Simulation summary

Ir3Rh2 (space group I4/mmm)
functional: r2SCAN
lattice constant a: 2.704 angstrom
c-axis lattice parameter: 19.16 angstrom

Zr2NiSi2 (space group C2/m), substitutional In on the Si site (In_Si) (4-fold site), 1 in every 12 substituted
functional: r2SCAN
energy of substitution: 1.9 eV

ordered Rb0.5K0.5GeH3 (space group Pm)
functional: PET-OMat-S+D3(BJ) (machine-learned potential)
polycrystalline shear wave velocity: 1.771 km/s
Debye characteristic temperature from elastic data: 226.4 K

CuSn2 (space group Pnma)
functional: HSE06
remark: doubtful: it includes the strain energy of another functional's geometry
enthalpy of formation: 0.1 eV per atom

TaNb4Ga3 (space group I4/mcm)
functional: PET-OMAD-S (machine-learned potential)
G_VRH: 87.33 GPa
VRH Young's modulus: 222.4 GPa
elastic constant C11: 311.4 GPa
elastic constant C12: 104.0 GPa
elastic constant C13: 87.38 GPa
elastic constant C33: 292.1 GPa

Ba2CuZnO4 (space group P4/mmm)
functional: BEEF-vdW
electronic density of states near the Fermi level (within about 0.4 eV): 0.098 states/eV per atom

HfTi4MoN6 (space group C2/m), neutral O interstitial (O_i), 36 atoms per supercell, pure elements as reference
functional: HSE06
remark: doubtful: it includes the strain energy of another functional's geometry
formation enthalpy: 0.6 eV

Sr3GeSe4 (space group Pmn21), neutral Ge vacancy (V_Ge), 32-atom supercell
functional: PBEsol
remark: doubtful: the cell, or its vacuum, may be too small for this result
calculated largest gap near E_F: 0.855 eV
calculated energy separation between the highest filled and lowest empty states: 0.416 eV

Ge3AsP2 (space group C2/m)
functional: sX-LDA
calculated E_g: 0.8 eV

Pd4TeSe3I8 (space group Cm)
functional: rev-vdW-DF2
atomic volume: 29 A^3/atom

HfW2TiSi4 (space group Pm), Ga substituting for Si (site 1 of 4), 1 in 16
functional: BEEF-vdW
electronic density of states near the Fermi level (within about 0.4 eV): 0.508 states/eV per atom

Ta2MoSi2 (space group P4/mbm)
functional: r2SCAN+SOC
enthalpy of formation: -0.5 eV per atom

ordered Ta0.6Nb0.4C (space group Immm), (010) surface, 8.9 Å thick layer
functional: LDA
work function φ: 3.7 eV

Hf3S5Te (space group P31m), 2D slab, layer number N = 1
functional: LDA
E_vac − E_CBM: 5.2 eV

VCr4Ir5 (space group P4/mmm)
functional: TPSS
electronic density of states near the Fermi level (within about 0.4 eV): 1.002 states/eV per atom

In8Al (space group I4/mmm), (100) surface, 10.1 Å thick layer
functional: LDA
remark: doubtful: it includes the strain energy of another functional's geometry
surface energy per unit area: 0.5 J/m²

alpha-Sr2CrO4 (space group I4/mmm)
functional: HSE06
atomic volume: 13 A^3/atom
expt.: Sr2CrO4 (Pna21): volume = 14.80 Å³/atom (diffraction)

LaVN2 (space group P3121), (10-10) surface, 6.4 Å thick layer
functional: HSE06
magnetic moment: 0.4 Bohr magnetons per atom

Ta4Nb4Pb (space group Imm2)
functional: SevenNet-0 (machine-learned potential)
atomic volume: 19 A^3/atom

Nb6WAl (space group Pm-3), Ga substituting for Al, 1 in 4
functional: r2SCAN
electronic density of states near the Fermi level (within about 0.4 eV): 0.789 states/eV per atom

Zr4CoPd (space group P4/mcc)
functional: EAM (force field)
lowest Γ-point phonon frequency excluding acoustic modes (imaginary reported as negative): 73.76 1/cm

BaAuO2 (space group R-3m), (11-20) surface, 10.4 Å film
functional: WC
remark: doubtful: it includes the strain energy of another functional's geometry
surface energy per unit area: 0.4 J/m²

LiScI4 (space group C2/m)
functional: LDA
remark: doubtful: it includes the strain energy of another functional's geometry
enthalpy of formation: -1.6 eV per atom

BaRh2GeP, (100) film, about 8 Å thick, with Ir for the outermost Rh
functional: PBEsol
electronic density of states near the Fermi level (within about 0.2 eV): 0.553 states/eV per atom

LiHfRhPb (space group F-43m)
functional: r2SCAN
atomic volume: 17 A^3/atom

TiWPt2Al4 (space group Pmm2), neutral antisite Pt on the Al sublattice (Pt_Al) (site 4 of 4), 32-atom supercell
functional: LAK
electronic density of states near the Fermi level (within about 0.4 eV): 0.550 states/eV per atom

HfVSi2O7 (space group C2), neutral He interstitial (He_i), 33-atom supercell
functional: r2SCAN
total magnetic moment per cell: 9 μB
largest atomic spin magnetic moment: 2.398 μB

YPd8Ga4 (space group C2/m), substitutional Hg on the Ga site (Hg_Ga), 1 in every 8 substituted
functional: vdW-DF-C09
electronic density of states near the Fermi level (within about 0.4 eV): 0.404 states/eV per atom

NiAlNO (space group P4/nmm), (101) surface, 12.5 Å thick layer
functional: PET-OMAD-S (machine-learned potential)
surface energy per unit area: 0.8 J/m²

ordered CuIn0.5Al0.5S2 (space group I-42m), (100) surface, 13.5 Å thick layer
functional: PBEsol
surface energy per unit area: 0.9 J/m²

Pd2Au2Bi, thin film exposing the (100) face, approximately 14 Å thick, indexed in the ordered unit cell, with Pt on the outermost Au sites
functional: WC
remark: doubtful: the cells may differ in a second way, such as a distortion that only some of them made, so their differences needn't come from the stated change
work function φ: 4.5 eV

Sc3GaO (space group Pm-3m), substitutional N on the O site (N_O), 1 in every 7 substituted
functional: PBEsol
electronic density of states near the Fermi level (within about 0.4 eV): 0.575 states/eV per atom